{"formula": "lanthanum iridium silicide (LaIrSi₃)", "sg": "I4mm", "case": "-0.75% equibiaxial strain in (110)", "xc": "MACE-MPA-0 (machine-learned potential)", "remark": "without LO-TO splitting", "highest phonon wavenumber at q = 0 (without LO–TO splitting) [1/cm]": 373}
{"formula": "wurtzite InP", "sg": "P63mc", "xc": "GFN1-xTB (tight binding)", "remark": "without LO-TO splitting", "highest phonon wavenumber at q = 0 (without LO–TO splitting) [1/cm]": 336, "experiment": "InP (zinc blende (B3), F-43m): highest zone-centre phonon = 306.9 cm⁻¹ (confocal micro-Raman)"}